- α-Li₂O, -1% isotropic strain within the (111) plane: PET-MAD-S 1.6 (machine-learned potential) V/N 7.8 Å³ per atom [experiment: unstrained Li2O (Fm-3m): volume 8.23 Å³/atom (diffraction)]
- RuIrGa₂ (space group P4/mmm): LDA V/N 13.3 Å³ per atom
- TiNbMoSi₆ (space group P2), -1.2% isotropic strain within the (001) plane: WC V/N 13.7 Å³ per atom
- GdB₂C₂ (space group P4/mbm): PBE V/N 10.6 Å³ per atom
- alpha-Fe: EAM (force field) V/N 11.8 Å³ per atom [experiment: volume 11.76 Å³/atom (298 K, diffraction)]
- ordered AgIn₀.₅Ga₀.₅S₂ (space group I4̄): PBE V/N 23.6 Å³ per atom
- ordered MoSe₁.₅Te₀.₅ (space group P3m1), P3m1 ordered phase, 6% dissimilar pairs: r2SCAN+D3(BJ) V/N 21.6 Å³ per atom
- hexagonal-diamond Ge (space group P6₃/mmc), under an applied pressure of 1.5 GPa: AM05 V/N 22.7 Å³ per atom [experiment: Ge (Fd-3m) at ambient pressure: volume 22.64 Å³/atom (298 K, diffraction)]
- anti-Th3P4-type La₄Sb₃: PET-OMat-S (machine-learned potential) V/N 32.6 Å³ per atom [experiment: volume 32.08 Å³/atom (diffraction)]
- LaZn (space group Pm-3m): LDA V/N 24.1 Å³ per atom [experiment: volume 26.37 Å³/atom (diffraction)]
- Mg2Ni3Ga (space group R-3m), +4.5% uniaxial strain along [1-100]: LDA V/N 13.3 Å³ per atom
- W₂SeO₉ (space group P4/mmm), under an applied pressure of 1.5 GPa: PBE V/N 13.6 Å³ per atom
- HfZr2CN2 (space group P3m1), -2.4% uniaxial strain along [0001]: PBEsol V/N 11.8 Å³ per atom
- alpha-berlinite (AlPO₄): PET-OMAD-S (machine-learned potential) V/N 13.3 Å³ per atom [experiment: volume 12.89 Å³/atom (diffraction)]
- Mo7W (space group Im-3m), -2% uniaxial strain along [001]: MACE-MPA-0 (machine-learned potential) V/N 15.6 Å³ per atom
- YPb₂TaO₆ (space group P4/mmm), under an applied pressure of 12 GPa: PET-OMat-S (machine-learned potential) V/N 14.0 Å³ per atom
- HfSi₃O₈ (space group P2): SevenNet-0 (machine-learned potential) V/N 8.9 Å³ per atom
- CsCl-type LiF, under an applied pressure of 6 GPa: LAK V/N 7.5 Å³ per atom [experiment: LiF (Fm-3m) at ambient pressure: volume 8.17 Å³/atom (diffraction)]
- CuGaOTe (space group R3m), at 2 GPa: LDA V/N 15.0 Å³ per atom
- zinc-blende InP, -1% isotropic strain within the (001) plane: PBE V/N 26.3 Å³ per atom [experiment: unstrained InP (F-43m): volume 25.03 Å³/atom (diffraction)]
- Bi₂TiAlO₆ (space group P4/mmm), under an applied pressure of 1.5 GPa: PBEsol V/N 11.4 Å³ per atom
- TaCo₂ (space group Fd3̄m), -1% isotropic strain within the (111) plane: PBEsol V/N 12.0 Å³ per atom [experiment: unstrained TaCo2 (Fd-3m): volume 12.59 Å³/atom (diffraction)]
- ordered CoGa₀.₅Al₀.₅ (space group P4/mmm), ε_[110] = +3%, uniaxial: PBEsol V/N 11.5 Å³ per atom
- GeSc₂Se₂Te₂ (space group Imm2), ε_[010] = +1%, uniaxial: PET-OMAD-S (machine-learned potential) V/N 25.6 Å³ per atom